Calculated properties

Calculations on CrPb4 [Im-3m, cubic] with GAM (remark: not the ground state; without LO-TO splitting) yield a highest zone-center phonon frequency of 151 cm-1.

With PBEsol, we obtain for ordered HfSn0.5Ge0.5O4 [C222, orthorhombic] a longitudinal speed of sound in a polycrystal of 5.878 km/s, a transverse speed of sound in a polycrystal of 2.677 km/s and an elastic Debye temperature of 381.3 K.

With BEEF-vdW, we obtain for Au5Pt [C2/m, monoclinic] (external pressure of 12 GPa) a density of states within about 0.2 eV of the Fermi level of 0.347 states/eV per atom.

Calculations on C4Si3Ti [Amm2, orthorhombic] (+2% (001) biaxial strain, out-of-plane dimension fixed) with M08-SO yield a calculated smallest direct gap of 5.077 eV.

With rigid-ion Morse (force field), we obtain for post-perovskite MgO3Si (uniaxially strained by -1% along [010]) a volume of 8.6 Å³/atom. As measured, unstrained MgO3Si (Pbca) has a volume of 10.39 Å³/atom (diffraction).

With CHGNet 0.3.0 (machine-learned potential), we obtain for delta′-NNb [P63/mmc, hexagonal] (remark: without LO-TO splitting) a highest zone-center phonon frequency of 410 cm-1.

Calculations on Cu3PSe4 [P-43m, cubic] with PET-OMat-S (machine-learned potential) yield a shear modulus (Hill average) of 27.74 GPa, a Young's modulus (Hill average) of 72.86 GPa, an elastic constant C11 of 89.26 GPa, an elastic constant C12 of 52.98 GPa, an elastic constant C44 of 36.87 GPa and a Poisson's ratio (Hill average) of 0.313.

Calculations on Li2TeI3Br3 [Cm] with MACE-MPA-0+D3(BJ) (machine-learned potential) yield a shear modulus (Hill average) of 6.93 GPa, a Young's modulus (Hill average) of 17.61 GPa, a highest zone-centre vibration of the computed cell of 266.3 cm⁻¹, an energy of mixing from Li2TeI6 and Li2TeBr6 in the P-31m structure of 5.911 meV/atom and a Poisson's ratio (Hill average) of 0.271.

With HSE03, we obtain for BaIrO6Si [P312, trigonal] a largest spin moment on one atom of 1.353 μB.

With LAK, we obtain for ordered Al0.375Ga0.625P0.375As0.5Sb0.125 [Pm, monoclinic] (remark: doubtful: it includes the strain energy of another functional's geometry) an energy of mixing from Ga8P3As4Sb and Al8P3As4Sb in the Pm structure of 6.759 meV/atom.

Calculations on Y2Ru3Cu [R-3m] with PBEsol yield a density of states within about 0.2 eV of the Fermi level of 1.034 states/eV per atom, a shear modulus (Hill average) of 47.23 GPa, a Young's modulus (Hill average) of 129.3 GPa, an elastic constant C11 of 244.3 GPa, an elastic constant C12 of 172.5 GPa and an elastic constant C13 of 103.9 GPa.

Calculations on NiCu2 [P-3m1] (+0.75% uniaxial strain along [11-20]) with MEAM (force field) yield an energy relative to the unstrained cell of 0.338 meV/atom and a uniaxial stress, positive in tension of 1.236 GPa.